Simulation summary

Within r²SCAN, NaPb3 (Pm-3m) is found to have a volume per atom of 29.3 Å³ per atom. Experiment gives NaPb3 (Pm-3m) a volume of 28.93 Å³/atom (diffraction).
Within r²SCAN, Sr4Pd5PtP6 (Immm) is found to have a volume per atom of 19.1 Å³ per atom.